Simulation summary

rVV10 run on BiTeCl (P63mc) finished: lattice parameter a = 4.336 Å, length of lattice vector c = 12.417 Å [experiment: a = 4.241 Å]
optB86b-vdW run on C15 Laves phase CeIr2 finished: mean atomic volume = 18.1 A^3/atom
PBE+D3 run on bertrandite (Be4Si2O7(OH)2) finished: calculated bandgap = 6.00 eV
rev-vdW-DF2 run on cubic EuF2 finished: zone-center transverse-optic mode frequency ω_TO = 173 1/cm [experiment: zone-centre TO phonon 194 cm⁻¹ (fluorite, 298 K)]
PET-OMat (a learned potential that was trained on PBE), at its own relaxed structure and not DFT's run on yellow InCl finished: ΔH_f = -0.84 eV/atom [experiment: formation enthalpy -44.5 kcal/mol (298 K)]
vdW-DF-cx run on A15 Ti3Ir (Pm-3n) finished: Ti spin magnetic moment m_s = 0.00 μB
r2SCANh run on Na2In2SiS6 (Cc) finished: mean atomic volume = 25.1 A^3/atom [experiment: volume 24.43 Å³/atom (293 K, diffraction)]
HSEsol run on LiCrGe2O6 (P21/c) finished: ΔH_f = -2.04 eV/atom